TaN (P-62m), (10-10) surface, 12.0 Å film
functional: PBEsol
average nearest-neighbor distance ⟨dNN⟩: 2.076 Å
film thickness (nucleus to nucleus): 10.13 Å
minimum nearest-neighbour distance: 2.038 Å

NbWMo2S8 (P1), P substituting for S (site 5 of 8), 1 in 24
functional: r2SCAN+D3(BJ)
remark: doubtful
density of electronic states g(E) within roughly 0.4 eV on either side of the Fermi level: 0.276 states/eV per atom

SnSi4Ge4C (#8)
functional: PET-OMAD-S (machine-learned potential)
G_VRH: 45.16 GPa
aggregate Young's modulus Y (VRH): 114.7 GPa
maximum zone-centre vibrational frequency of the computational cell: 725.0 cm-1
mixing energy relative to SnSi4Ge5 and SnSi4C5 in the Cm structure: 140.5 meV atom⁻¹
VRH Poisson's ratio: 0.270
Vickers hardness (empirical model): 6.819 GPa

YSc2N3 (#71), (001) surface plane, 19.5 Å film
functional: PBEsol
surface formation energy: 3.03 J/m²

cubic indium(III) phosphide (#216), (110) surface plane, 8.3 Å film
functional: HSE06@PBE
conduction band minimum below the vacuum level: 3.64 eV
experiment: electron affinity 4.38 eV (single crystal, (110) face, photoelectric threshold minus gap)

Mg6SiSnGe (#44), (100) surface plane, 9.2 Å film
functional: PET-MAD-S 1.6 (machine-learned potential)
surface formation energy: 0.82 J/m²

Hf4PtCd (#12)
functional: PBEsol
density of electronic states g(E) within roughly 0.2 eV on either side of the Fermi level: 0.609 states/eV per atom

In3PAsSb (#8)
functional: PET-MAD-S 1.6 (machine-learned potential)
V/N: 29.4 Å³ per atom

AgSe, (110) film, about 10 Å thick, with S for the outermost Se
functional: PBE
calculated energy gap: 0.00 eV

InLiO (#123), (110) surface plane, 10.4 Å film
functional: PBEsol
remark: doubtful: it includes the strain energy of another functional's geometry
surface formation energy: 0.46 J/m²

In6Ga6AsP2Sb9 (#1)
functional: PBEsol
ΔEf: -0.11 eV atom⁻¹

LaRhGe3 (#107), (100) surface plane, 6.7 Å film
functional: r²SCAN
remark: doubtful: it includes the strain energy of another functional's geometry
surface formation energy: 1.04 J/m²

Si2CGe (#160), (11-20) surface plane, 6.6 Å film
functional: PBE
remark: doubtful: it includes the strain energy of another functional's geometry
surface formation energy: 0.47 J/m²

In3AsSb2 (#44), (010) surface plane, 6.9 Å film
functional: PBE+D3
ionization potential: 4.68 eV

Bi2Sb2Se3Te3 (Cm)
functional: HSE06
calculated Eg^dir: 0.422 eV

L12 Ni3Pd (#221), (111) surface plane, 6.3 Å film
functional: r²SCAN
remark: doubtful: it includes the strain energy of another functional's geometry
surface formation energy: 1.75 J/m²

NaLiCl2 (#166), (11-20) surface plane, 7.5 Å film
functional: r²SCAN
calculated energy gap: 5.59 eV

3R-tungsten disulphide (#160)
functional: LDA
V/N: 17.1 Å³ per atom
experiment: volume 17.74 Å³/atom (diffraction)

HgZnSeTe (#25), arsenic on the tellurium site (As_Te), 1 in 8
functional: PBE
unit-cell parameter b: 4.360 Å
average nearest-neighbor distance at the 4-coordinate dopant site: 2.518 Å
lattice volume change on a per-atom basis: -1.808 %

In3Al3N4P2 (#156), germanium on the aluminum site (Ge_Al) (next to 3 N), 11.1% Ge
functional: r²SCAN
density of electronic states g(E) within roughly 0.4 eV on either side of the Fermi level: 0.082 states/eV per atom

TiNbO4 (#65), (010) surface plane, 13.6 Å film
functional: r²SCAN
calculated energy gap: 0.00 eV

HfZrTi2O8 (P-1)
functional: AM05
mixing energy relative to HfTi3O8 and HfZr3O8 in the C2/m structure: 8.133 meV atom⁻¹

body-centered tetragonal carbon, (101) surface plane, 6.5 Å film, hydrogen-capped
functional: PBE
calculated energy gap: 2.30 eV
experiment: bulk C (diamond, Fd-3m): band gap 5.5 eV (bulk)

MgGeAs2 (I-42d), (110) surface, 6.3 Å film
functional: PBEsol
ionization potential: 5.12 eV